hexagonal Au1 O2 Y1 (P6$_3$/mmc) by MACE-MPA-0 (machine-learned potential) => volume per atom 17.1 Å^3/atom
tetragonal Li1 Na1 S1 (P4$_2$/mmc) by r²SCAN => average electron effective mass 0.35 m_0
trigonal Hf5 S3 Se5 Te2 (P3m1), ε$_{biax}$ = +4.5% in the (0001) plane by SOGGA (remark: doubtful: the gap is so narrow that the bands may be crossed or inverted) => calculated band-gap energy 0.02 eV
hexagonal GST-147 by r2SCAN+rVV10 (remark: without LO-TO splitting) => highest Γ-point phonon frequency 175 cm-1
monoclinic In4 N3 P1 (Cm) by LDA => heat of formation -0.07 eV/atom
rhombohedral Ge1 Si7 (R3m) by HSE06 => calculated E$_g$^dir 1.987 eV
orthorhombic N1 O2 Sr1 Ta1 (Ima2) by HSE06 => heat of formation -2.52 eV/atom
CaO (calcium oxide), +1.6% [110] uniaxial strain by PBEsol => calculated E$_g$^dir 3.854 eV [lab value: unstrained CaO (NaCl type, Fm-3m): smallest direct gap 6.88 eV (single crystal, 2 K, direct gap at X point)]
orthorhombic Cl2 Li1 O4 Sb3 (Amm2), ε$_{biax}$ = +2% in the (100) plane by r²SCAN => volume per atom 17.1 Å^3/atom
orthorhombic B4 Ta2 V1 (Immm) by r²SCAN => volume per atom 9.8 Å^3/atom
monoclinic Ba1 Mn1 O1 S1 (P2$_1$/m), ε$_{biax}$ = -1% in the (010) plane by AK13 => net magnetic moment μ 0.00 μB per atom
Y4Lu2WO12 (P-1) by PET-OMAD-S (machine-learned potential) => K$_0$ 138 GPa
orthorhombic Ga2 N3 Sc1 (Immm) by PBEsol => volume per atom 10.1 Å^3/atom
Ti5MoCo4 (P4/mmm) by EAM (force field) => elastic constant C$_{44}$ 86.41 GPa, Poisson's ratio (Hill) 0.350, longitudinal wave speed c$_L$ in a polycrystal 5.496 km s⁻¹, S-wave velocity of the polycrystalline material 2.642 km s⁻¹, elastic-constant Debye temperature T$_D$ 360.7 K
cubic F3 Rb1 Ta1 (Pm$\bar{3}$m), ε$_{biax}$ = -1.5% in the (001) plane by r²SCAN => softest optical mode frequency at q = 0 (negative if unstable) 76.92 cm-1
tetragonal Au3 In1 Sb2 (I4/mmm) by PBEsol => N(E) within ~0.2 eV of E$_F$ 0.426 states/eV per atom
monoclinic Ba2 Cd1 S4 Sr1 (P2/m) by GW (G0W0@r2SCAN) => calculated band-gap energy 3.19 eV
Heusler ScNi2Sn (Fm-3m) by HISS => N(E) within ~0.2 eV of E$_F$ 0.370 states/eV per atom, mean carrier speed at the Fermi energy 6.109 10⁵ m/s
CoPt8 (I4/mmm) by LDA => net magnetic moment μ 0.42 μB per atom
tetragonal As2 La1 Ni1 Pd1 (I$\bar{4}$m2), ε$_{biax}$ = +1.5% in the (110) plane by HISS => softest optical mode frequency at q = 0 (negative if unstable) 38.29 cm-1
rhombohedral Hg1 Mg1 S2 (R$\bar{3}$m), ε$_{biax}$ = +0.5% in the (0001) plane by HSE06 => calculated E$_g$^dir 3.084 eV
Ni4ZnAs3 (P-6m2) by PBEsol => elastic constant C$_{33}$ 223.9 GPa, elastic constant C$_{44}$ 77.10 GPa, Poisson's ratio (Hill) 0.357, longitudinal wave speed c$_L$ in a polycrystal 5.193 km s⁻¹, S-wave velocity of the polycrystalline material 2.446 km s⁻¹, elastic-constant Debye temperature T$_D$ 342.5 K
tetragonal WSe$_2$ (tungsten diselenide) (P4$_2$/mnm) by SCAN => calculated band-gap energy 0.00 eV [lab value: WSe2 (2H, P63/mmc): band gap 1.2 eV]
15R-zinc sulfide, ε = +3.6% along [11$\bar{2}$0], all other strain components zero by PBEsol => calculated band-gap energy 1.95 eV [lab value: unstrained ZnS (phase not stated): band gap 3.54 eV (bulk)]
PbBi2S4 (R-3m) by rVV10 => calculated E$_g$^dir 0.622 eV
monoclinic Cd4 Mg1 S2 Se3 (C2) by vdW-DF3-opt2 => mixing energy relative to MgCd$_4$S$_5$ and MgCd$_4$Se$_5$ in the I$\bar{4}$ structure 0.391 meV/atom
ZrPt5As (P4/mmm) by HSE06 => calculated band-gap energy 0.00 eV
monoclinic Pt5 Ta1 (C2/m), ε$_{biax}$ = -1.5% in the (001) plane by EAM (force field) => strain-induced change in total energy 2.764 meV/atom, average in-plane stress (σ$_{xx}$ + σ$_{yy}$)/2 (tensile > 0) -1.908 GPa
tetragonal Ga2 Rh1 Ru1 (P4/mmm), fixed RuRhAl$_2$ cell by BEEF-vdW => N(E) within ~0.2 eV of E$_F$ 0.357 states/eV per atom, mean carrier speed at the Fermi energy 6.038 10⁵ m/s
orthorhombic Cd3 Mg1 O4 (Pmmm) by MACE-MPA-0 (machine-learned potential) => heat of formation -1.52 eV/atom
yttrium orthoaluminate perovskite, ε$_{biax}$ = -1.6% in the (001) plane by r²SCAN => softest optical mode frequency at q = 0 (negative if unstable) 132.2 cm-1, one-third of the trace of the high-frequency dielectric tensor 3.862, directionally averaged long-wavelength refractive index 1.965 [lab value: unstrained YAlO3 (Pnma): refractive index 1.938 (at 589 nm); unstrained YAlO3 (orthorhombic distorted perovskite (Pbnm), Pnma): electronic permittivity 3.625 (single crystal, along b, 300 K, spectroscopic ellipsometry)]
chalcopyrite BeGeN$_2$ by PBEsol => heat of formation -0.77 eV/atom